DFT results

| Compound | Symmetry | System | Method | Remark | Result | expt. |
|---|---|---|---|---|---|---|
| Sn3GeO8 | Cmmm | - | MACE-MPA-0+D3(BJ) (machine-learned potential) | - | ΔHf -1.90 eV atom⁻¹ | - |
| Pd8GeSi7 | Cm | - | DFT (r2SCAN) | - | average DOS within approximately ±0.4 eV of the Fermi level 0.255 states/eV per atom | - |
| rutile GeO2 | P42/mnm, No. 136 | started as rutile | rigid-ion Morse (force field) | - | volume per atom 9.4 Å³/atom | volume = 9.26 Å³/atom (diffraction) |
| MnBiSbTe4 | - | two-dimensional crystal, +2.4% biaxial strain in its plane | PBE+U | - | electron affinity (EA) 4.37 eV | - |
| orthorhombic ordered Si0.5Ge0.25Sn0.25 | Pmm2, No. 25 | - | DFT-PBE | - | ΔHf 0.11 eV atom⁻¹ | - |
| orthorhombic Sn3Se2Te | Immm, No. 71 | - | PET-MAD-S 1.6 (machine-learned potential) | - | lowest zone-center optical phonon frequency (negative if imaginary) -67.21 cm-1 | - |
| rhombohedral In3GaSe2S2 | R3m, No. 160 | +3% biaxial strain in the (0001) plane | PBE+D3(BJ) | - | lattice strain perpendicular to the (0001) planes -2.224 % | - |
| tetragonal ordered FeS0.25Te0.75 | P4mm, No. 99 | - | PET-OMat-S (machine-learned potential) | doubtful: it includes the strain energy of another functional's geometry | ΔHf -0.15 eV atom⁻¹ | - |
| NiAs-type ZrTe | P63/mmc, No. 194 | - | DFT-PBEsol | - | computed band-gap energy 0.00 eV | - |
| W2SeO9 | P4/mmm | on the lattice of W2MoO9 | DFT-PBE | - | average nearest-neighbor distance 1.912 angstrom; ⟨d⟩ from the Se site to its 6 NNs 1.910 angstrom | - |
| trigonal LiCdCrF6 | P-31c, No. 163 | - | PBE+U | - | maximum spin magnetic moment on a single atom 2.910 Bohr magnetons | - |
| trigonal Pb2Ga2Te5 | P-3m1, No. 164 | -3% biaxial strain in the (11-20) plane | DFT (LDA) | - | average DOS within approximately ±0.2 eV of the Fermi level 0.395 states/eV per atom | - |
| monoclinic Zn2SnGeN4 | Pc, No. 7 | -1% biaxial strain in the (010) plane | PBE+D3 | - | hole effective mass (harmonic mean over directions) 0.323 m_e | - |
| wurtzite BN | - | +2% biaxial strain in the (0001) plane | DFT-PBE | - | volume per atom 6.2 Å³/atom | unstrained BN (F-43m): volume = 5.91 Å³/atom (diffraction) |
| MnFe2CoNi8 | Pmm2 | - | DFT-PBE | - | net magnetization 1.30 μ_B/atom | - |
| KSrCO3F | P-6m2 | on the lattice of KCaCO3F | HSE06@PBE | - | computed band-gap energy 6.33 eV | unstrained KSrCO3F (P-6m2): optical gap = 6.36 eV (single crystal, UV transmission cut-off wavelength) |
| monoclinic KTlH4N2 | Pm, No. 6 | - | DFT (LDA) | - | density ρ 4.653 g/cm3; average nearest-neighbor distance 1.400 angstrom; length of lattice vector a 5.191 angstrom; lattice parameter b 3.508 angstrom; unit-cell parameter c 5.723 angstrom; conventional unit-cell parameter β 109.4 ° | - |
| tetragonal ordered Mg0.2Zn0.8O | I-4m2, No. 119 | +2% biaxial strain in the (110) plane | rigid-ion Morse (force field) | - | energy relative to the unstrained structure 1.937 meV/atom; average in-plane stress (σxx + σyy)/2 (tensile > 0) 1.253 GPa | - |
| Rb2CrTlF6 | Fm-3m | - | DFT-PBEsol | - | volume per atom 18.1 Å³/atom | - |
| monoclinic Sr2LaTaAs4 | C2/m, No. 12 | +1% uniaxial strain along [010] | DFT-PBE | - | volume per atom 26.8 Å³/atom | - |
| Pd3Ag3Sn2 | Pmm2 | - | DFT (r2SCAN) | - | computed band-gap energy 0.00 eV | - |
| hexagonal ordered FeSe0.25Te0.75 | P-6m2, No. 187 | - | AM05 | - | average DOS within approximately ±0.2 eV of the Fermi level 0.972 states/eV per atom; spin polarization ratio near the Fermi energy -26.74 %; maximum spin magnetic moment on a single atom 1.921 Bohr magnetons | - |
| Co2OTe | P3m1 | - | DFT (r2SCAN) | - | average DOS within approximately ±0.2 eV of the Fermi level 0.350 states/eV per atom; average electron speed at the Fermi level 2.944 10⁵ m/s; spin polarization ratio near the Fermi energy 53.17 %; maximum spin magnetic moment on a single atom 2.395 Bohr magnetons | - |
| monoclinic K3Na3Cu6As4 | Cm, No. 8 | -0.75% biaxial strain in the (001) plane | DFT-PBEsol | - | volume per atom 21.5 Å³/atom | - |
| tetragonal ScYN2 | P4/mmm, No. 123 | - | DFT-PBEsol | - | compression modulus 186 GPa | - |
| 3R-TaSe2 | - | - | PBE+D3(BJ) | - | density ρ 8.836 g/cm3; average nearest-neighbor distance 2.595 angstrom; length of lattice vector a 3.425 angstrom; unit-cell parameter c 18.81 angstrom; ⟨d⟩ from the Ta site to its 6 NNs 2.596 angstrom | density = 8.6 g/cm³ (3R), a = 3.437 Å (3R) |
| IrSi | P213 | on the lattice of CoSi | DFT-PBE | - | average DOS within approximately ±0.2 eV of the Fermi level 0.066 states/eV per atom | - |
| MgTaNbO6 | P-421m | -3% biaxial strain in the (100) plane | DFT-PBEsol | - | me* 1.34 m_e | - |
| tetragonal Sr2HfSnO6 | P4/m, No. 83 | - | DFT (r2SCAN) | - | me* 0.47 m_e | - |
| Ti3Nb2VN6 | Amm2 | - | DFT (r2SCAN) | - | volume per atom 9.8 Å³/atom | - |
| wurtzite AlP | P63mc | - | GW (G0W0@PBE) | - | computed band-gap energy 2.77 eV | AlP (F-43m): band gap = 2.5 eV (4 K, excitonic edge of the indirect gap) |
| AlB5N6 | P3m1 | - | DFT-PBE | - | volume per atom 6.7 Å³/atom | - |